{"formula": "Pt2B", "sg": "Fddd", "case": "(010) surface, 6.4 Å film", "xc": "r2SCAN+SOC", "work function [eV]": 5.39}
{"formula": "Y2Au4ZnGa3", "sg": "C222", "case": "Ni substituting for Au (site 2 of 3), 1 in 12", "xc": "DFT-r2SCAN", "density of states within about 0.4 eV of the Fermi level [states/eV per atom]": 0.459}
{"formula": "In₅AsSb₄", "sg": "Cm", "xc": "DFT-PBEsol", "lowest optical phonon at the zone centre (negative if imaginary) [cm⁻¹]": 35.84}
{"formula": "Rb2CuBr3", "sg": "Pnma", "case": "S substituting for Br (site 1 of 3), 1 in 24", "xc": "r2SCAN+D3(BJ)-ATM", "net spin moment of the cell [μB]": 0.985, "largest spin moment on one atom [μB]": 0.316}
{"formula": "BaPbHf2O6", "sg": "Amm2", "case": "Sb substituting for Pb, 1 in 4", "xc": "DFT-HSE06", "theoretical widest gap near the Fermi level [eV]": 2.981, "theoretical gap between filled and empty levels [eV]": 1.651, "net spin moment of the cell [μB]": 1, "largest spin moment on one atom [μB]": 0.169}
{"formula": "B3AlNAs3", "sg": "Amm2", "xc": "MGGAC", "hole mass (harmonic mean over directions) [m_e]": 0.293}
{"formula": "InGaP₂(010) slab", "sg": "Cm", "case": "film 10.0 angstroms in thickness", "xc": "mTASK", "ionization energy [eV]": 5.40}
{"formula": "CdZn₃O₄", "sg": "P2₁", "case": "neutral Cdᵢ, 32-atom host supercell", "xc": "SG4", "theoretical widest gap near the Fermi level [eV]": 0.331, "theoretical gap between filled and empty levels [eV]": 0.331, "measured": "CdZn3O4 (alloy, P63mc): band gap = 2.46 eV (film, near-band-edge luminescence)"}
{"formula": "YPd3AuB", "sg": "P-31m", "case": "neutral B vacancy, 36-atom cell, from the pure elements", "xc": "DFT-PBEsol", "formation energy [eV]": 0.43}
{"formula": "Rh2NiAl4", "sg": "R-3m", "case": "(10-11) surface, 14.1 Å film", "xc": "DFT-HSE06", "density of states within about 0.2 eV of the Fermi level [states/eV per atom]": 0.262}
{"formula": "VIr₃In₂(101) slab", "sg": "P4/mmm", "case": "film 8.4 angstroms in thickness", "xc": "DFT-r2SCAN", "remark": "doubtful: it includes the strain energy of another functional's geometry", "surface energy [J/m2]": 1.93}
{"formula": "SrLa2Ni9", "sg": "R-3m", "case": "neutral Ni vacancy (site 2 of 3), 36-atom cell", "xc": "DFT-PBEsol", "remark": "doubtful", "net spin moment of the cell [μB]": 1.643}